Simulation summary

Q: What does PBEsol give for BaCuF4 (space group Cmc2_1)?
A: The unit cell dimension a is 4.302 angstrom, the b-axis lattice constant is 14.00 angstrom, the c-axis length is 5.593 angstrom, the volumetric mass density is 5.459 g/cm3, the average nearest-neighbor distance is 2.085 angstrom and the shortest Cu–neighbor distance in the first coordination shell is 1.928 angstrom.
Experimentally, it has a = 4.476, b = 13.972, c = 5.551 Å (on the paper's own axes).

Task: estimate the PBEsol result for Ta3Mo2CrN6 (space group P3m1) (+1% biaxial strain in the (0001) plane).
Answer: density of states N(E) averaged over approximately EF ± 0.4 eV 0.448 states/eV per atom, energy relative to the unstrained structure 4.102 meV atom⁻¹ and mean in-plane normal stress in the tension-positive convention 7.057 GPa

Q: What does HSE06 give for AsBaPSr2 (space group P4mm)?
A: The calculated lowest direct band-gap energy E_dir is 1.938 eV.

Task: estimate the PBE result for B3 OZn.
Answer: atomic volume 12.5 Å³/atom
Experimentally, OZn (P63mc) has a volume of 11.90 Å³/atom (293 K, diffraction).

Q: What does vdW-DF-cx give for α-Ga2O3 ([11-20] axis strained by +2.4%, remaining dimensions unchanged)?
A: The calculated energy band gap is 2.39 eV.
In experiments on unstrained Ga2O3 (α, corundum, R-3c), the band gap is 5.1 eV.

Task: estimate the AM05 result for Cd4TeO7 (space group F-43m) (on the lattice of Hg4TeO7).
Answer: calculated energy band gap 0.00 eV

Task: estimate the SevenNet-l3i5 (machine-learned potential) result for Ge3Ni5Pt3Si5 (space group Pm) (+1.5% biaxial strain parallel to (001)).
Answer: energy relative to the unstrained structure 2.947 meV atom⁻¹ and mean in-plane normal stress in the tension-positive convention 2.253 GPa

Task: estimate the HSE03 result for a nanosheet of Pt4S5SeTe2 (remark: doubtful).
Answer: CBM depth below vacuum 4.05 eV

Q: What does MACE-MPA-0 (machine-learned potential) give for AgInI2 (space group I4/mcm) (+1% biaxial strain in the (110) plane)?
A: The energy relative to the unstrained structure is 0.701 meV atom⁻¹ and the mean in-plane normal stress in the tension-positive convention is 0.312 GPa.

Task: estimate the rev-vdW-DF2 result for Al2ISb (space group P-6m2).
Answer: atomic volume 33.2 Å³/atom

Task: estimate the PBE result for B27-BTi.
Answer: ΔHf -0.87 eV per atom
In the lab, BTi (Pnma) shows a formation enthalpy of -160.25 kJ/mol (298 K).

Q: What does PBEsol give for α-Cr2O3 (uniaxial strain ε = +2.25% along [11-20]) (remark: doubtful: the k-points may have missed a band edge, or a crossing of bands)?
A: The conduction-band effective mass is 1.76 m_0.